At the r2SCAN level, Mg6Sb3As in R-3m shows a hole mass (harmonic mean over directions) of 0.380 m_e.

According to revPBE, wurtzite indium phosphide in P63mc, #186 (ε_[0001] = +1.5%, uniaxial) has a hole mass (harmonic mean over directions) of 0.094 m_e, an energy relative to the unstrained cell of 1.947 meV/atom and a uniaxial stress, positive in tension of 1.521 GPa. In the lab, InP (P63mc) shows a hole mass of 0.81 m_e (nanostructure, along c, magneto-photoluminescence up to 29 T).

At the PBE level, trigonal barium zirconium tin oxide Ba3ZrSn2O9 in P-3m1, #164 (remark: doubtful) shows a hole mass (harmonic mean over directions) of 1.187 m_e.

According to r2SCAN, orthorhombic ordered Cd0.8Hg0.2Te in Imm2, #44 (ε_[100] = +0.5%, uniaxial) has a hole mass (harmonic mean over directions) of 0.158 m_e, an energy relative to the unstrained cell of 0.077 meV/atom and a uniaxial stress, positive in tension of 0.196 GPa.